MnCr2O6 (P42/mnm); r2SCAN; site magnetic moment (max.): 2.56 Bohr magnetons; J<sub>s</sub>: 0.97 T; magnitude of the spin polarisation P at the Fermi energy: 100 %; energy of the lowest non-ferromagnetic order relative to the ferromagnetic state: 15 meV per magnetic atom
TaPd<sub>6</sub>Al (P6<sub>3</sub>/mmc, hexagonal); r2SCAN; mean atomic volume: 14.8 Å³ per atom
CdIn<sub>2</sub>GeP<sub>4</sub> (I-42m, tetragonal); r²SCAN+rVV10, with faces that a learned potential relaxed and DFT didn't; E<sub>f</sub> (5 nm NP, from slabs relaxed by MLIP, not DFT): -0.076 eV/atom
Ti<sub>11</sub>Hg<sub>2</sub>Pb<sub>2</sub>B<sub>16</sub> (P-6m2, hexagonal); r2SCAN; crystallographic density D<sub>x</sub>: 7.13 g/cm^3; energy above the convex hull of competing phases: 38 meV/atom; cohesive energy: 5.92 eV/atom; density of states at the Fermi level: 0.27 per eV per atom
MoONH (P3m1, trigonal); r²SCAN+rVV10; mean atomic volume: 9.4 Å³ per atom
Ni<sub>3</sub>PdB<sub>2</sub> (Fmm2, orthorhombic); r2SCAN; magnetic moment: 0.00 μB per atom
Ti<sub>2</sub>IrSn (I4/mmm, tetragonal); PBEsol; calculated energy band gap: 0.00 eV
TlV<sub>3</sub>O<sub>8</sub> (Cmcm, orthorhombic); r2SCAN; crystallographic density D<sub>x</sub>: 5.06 g/cm^3; energy above the convex hull of competing phases: 16 meV/atom; cohesive energy: 5.56 eV/atom
LiGeSe<sub>2</sub> (C2/m, monoclinic); r2SCAN; calculated energy band gap: 1.35 eV; vs experiment: LiGeSe2 (P-1): band gap = 2.08 eV (UV-visible-NIR diffuse reflectance)
Mo<sub>8</sub>Si<sub>15</sub>As (P4mm, tetragonal); r2SCAN; modulus of rigidity (G): 185 GPa; E-modulus: 431 GPa
RbZn<sub>3</sub>GaS<sub>5</sub> (C2/c, monoclinic); r2SCAN; crystallographic density D<sub>x</sub>: 3.79 g/cm^3; energy above the convex hull of competing phases: 0 meV/atom; cohesive energy: 3.37 eV/atom
K<sub>3</sub>ScBr<sub>6</sub> (C2/c, monoclinic); HSE06; calculated direct band gap: 4.79 eV; calculated band gap with SOC: 4.71 eV
MgIn<sub>2</sub>SnN<sub>4</sub> (Pc, monoclinic); r²SCAN+rVV10; E<sub>form</sub>: -0.36 eV/atom
Lu3YO6 (Ia-3); HSE06; calculated energy band gap: 5.53 eV
CoNbO4 (P2/c), neutral O vacancy, O-rich; r2SCAN; formation energy E<sub>f</sub>: 3.14 eV
La<sub>2</sub>CuRhO<sub>6</sub> (P2<sub>1</sub>/c, monoclinic); r²SCANh; calculated energy band gap: 0.63 eV
TaOsIrZn (F-43m); r2SCAN; mean atomic volume: 14.8 Å³ per atom
Na<sub>2</sub>MgSbBr (P-3m1, trigonal); HSE06 with spin-orbit coupling; calculated energy band gap: 1.35 eV
ScSi (I41/amd); r2SCAN; bulk modulus B: 106 GPa
Pd<sub>5</sub>Cu<sub>2</sub>Si (Pbam, orthorhombic), (201) surface plane, slab: large; RPBE; E<sub>ads</sub>(H) from RPBE: -0.22 eV; E<sub>ads</sub>(S) from RPBE: -0.99 eV; ΔE_H* − ΔE_S* (RPBE): 0.77 eV
Ca<sub>7</sub>Bi<sub>2</sub>TeI<sub>6</sub> (P-31m, trigonal), interstitial H; the study of a defect (r²SCAN, against HSE06's band edges); formation energy of the defect with the Fermi level at mid-gap, under growth conditions that favour it: 1.28 eV
Th3Mn (Cmcm); r2SCAN; modulus of rigidity (G): 20 GPa; E-modulus: 53 GPa
Sn<sub>2</sub>GeS<sub>6</sub> (P-31m, trigonal); r²SCAN+rVV10; crystallographic density D<sub>x</sub>: 4.19 g/cm^3; energy above the convex hull of competing phases: 53 meV/atom; cohesive energy: 3.70 eV/atom
SiTeS (P2<sub>1</sub>/c, monoclinic); HSE06; calculated direct band gap: 2.75 eV; calculated band gap with SOC: 2.64 eV